Within HSE06@PBE, Hf$_{2}$N$_{2}$S in P6$_{3}$/mmc, No. 194 (-1.5% biaxial strain in the (0001) plane) is found to have a computed band gap of 1.9 eV. K$_{2}$TaNbO$_{6}$ in R3m, No. 160 (-1.5% biaxial strain in the (0001) plane) was studied in hybrid DFT (HSE06), where its computed band gap equals 3.5 eV. Experiment gives unstrained KTa0.5Nb0.5O3 (alloy) a band gap of 3.6 eV. Within DFT-LDA, GeSiN$_{2}$O in Cm, No. 8 (+3% biaxial strain in the (001) plane, other dimensions held) is found to have a computed band gap of 3.3 eV. Within DFT (PBEsol), SrC$_{2}$N$_{2}$S$_{2}$ in C2/c, No. 15 (-2.4% uniaxial strain along [010], other dimensions held) is found to have a computed band gap of 3.6 eV. Within PW91, orthorhombic PbNa2PBr in Cmmm, No. 65 is found to have a computed band gap of 0.0 eV. Within DFT (r2SCAN), GeSi$_{4}$C$_{5}$ in I$\bar{4}$m2, No. 119 is found to have a computed band gap of 1.7 eV. Within hybrid DFT (HSE06), GdOBr in P4/nmm, No. 129 is found to have a computed band gap of 5.4 eV. Cu2WS4 in P-42m was studied in SCAN, where its computed band gap equals 1.4 eV. Experiment gives Cu2WS4 (I-42m) an optical gap of 2.1 eV (roughly, at an unstated temperature, by diffuse reflectance, on a powder). Pb3Zr2O7 in I4/mmm was studied in DFT (PBE), where its computed band gap equals 2.1 eV. Zn2SeTe in P3m1 (-2.4% uniaxial strain along [0001]) was studied in HSE06@PBE, where its computed band gap equals 1.4 eV. Experimentally, unstrained ZnSe0.5Te0.5 (alloy, F-43m) has a band gap of 2.3 eV. Within DFT (PBEsol), WMo in Cmmm, No. 65 (-0.8% uniaxial strain along [001]) is found to have a computed band gap of 0.0 eV. Ni9Al3C in P4/mmm (at 6 GPa) was studied in AM05, where its computed band gap equals 0.0 eV.